HSEsol run on KNbS₂ (P6̄m2, No. 187) finished: theoretical minimum direct band gap = 1.64 eV, crystal density = 4.23 g/cm³
r2SCAN+U run on KPb₂FeO₆ (Pm, No. 6) finished: theoretical minimum direct band gap = 1.43 eV
HSEsol run on Cs2NaLaI6 (Fm-3m) finished: theoretical minimum direct band gap = 4.19 eV, crystal density = 4.17 g/cm³, energy relative to competing phases = 24 meV atom⁻¹; vs experimental value: Cs2NaLaI6 (elpasolite): density = 4.2 g/cm³ (approximate value, Ce-doped)
HSE06 run on Hg₂ScBr₅ (C2/m, No. 12) finished: theoretical minimum direct band gap = 3.00 eV
PBE run on Cs₂LiAsO₄ (Cmc2₁, No. 36) finished: theoretical minimum direct band gap = 3.83 eV
PBE run on K₂IBr (R3̄m, No. 166) finished: theoretical minimum direct band gap = 3.76 eV
r²SCAN run on Ag2CuF4 (Cmce) finished: theoretical minimum direct band gap = 0.88 eV
r2SCAN+rVV10 run on elpasolite cesium sodium lanthanum chloride (Fm3̄m, No. 225) finished: theoretical minimum direct band gap = 5.39 eV
HSE06 run on α-magnesium chloride finished: theoretical minimum direct band gap = 6.94 eV; vs experimental value: band gap = 7.5 eV (estimated from Cl K X-ray emission and absorption spectra)
HSE06 run on Fe3O3(BO3) (P63/m) finished: theoretical minimum direct band gap = 3.90 eV, crystal density = 4.38 g/cm³
HSE06 run on NaLiAgSb (F4̄3m, No. 216) finished: theoretical minimum direct band gap = 0.55 eV, crystal density = 5.34 g/cm³, energy relative to competing phases = 25 meV atom⁻¹
r2SCAN+D3 run on La₃SbO₄Cl₄ (P4mm, No. 99) finished: theoretical minimum direct band gap = 4.07 eV
HSE06 run on Cu₄Mg₅S₇ (P3̄m1, No. 164) finished: theoretical minimum direct band gap = 1.71 eV
HSE06 run on Al₅Hf₃O₉N₃ (I2₁3, No. 199) finished: theoretical minimum direct band gap = 2.74 eV, crystal density = 6.97 g/cm³, energy relative to competing phases = 183 meV atom⁻¹
r2SCAN+rVV10 run on RuReCl7 (C2) finished: theoretical minimum direct band gap = 0.71 eV
HSE06 run on La2SnS5 (Pbam) finished: theoretical minimum direct band gap = 0.73 eV
HSE06 run on RbTaNiAs₂ (I4̄m2, No. 119) finished: theoretical minimum direct band gap = 0.40 eV
HSE06 run on Li₇O₂N (R3m, No. 160) finished: theoretical minimum direct band gap = 3.27 eV, crystal density = 1.89 g/cm³, energy relative to competing phases = 65 meV atom⁻¹
HSE06 run on KLiCd3O4 (Cm) finished: theoretical minimum direct band gap = 2.04 eV
HSE06 run on gold(I) chloride (Cmcm, No. 63) finished: theoretical minimum direct band gap = 4.15 eV
r2SCAN+rVV10 run on Pa₂O₃Cl₄ (C2/m, No. 12) finished: theoretical minimum direct band gap = 2.95 eV
HSE06 run on In₂ZrBr₆ (Fm3̄m, No. 225) finished: theoretical minimum direct band gap = 3.57 eV
HSE06 run on NaCoTiO₄ (P6̄, No. 174) finished: theoretical minimum direct band gap = 3.44 eV
r2SCAN+U run on FeTa₂VO₈ (Imm2, No. 44) finished: theoretical minimum direct band gap = 1.22 eV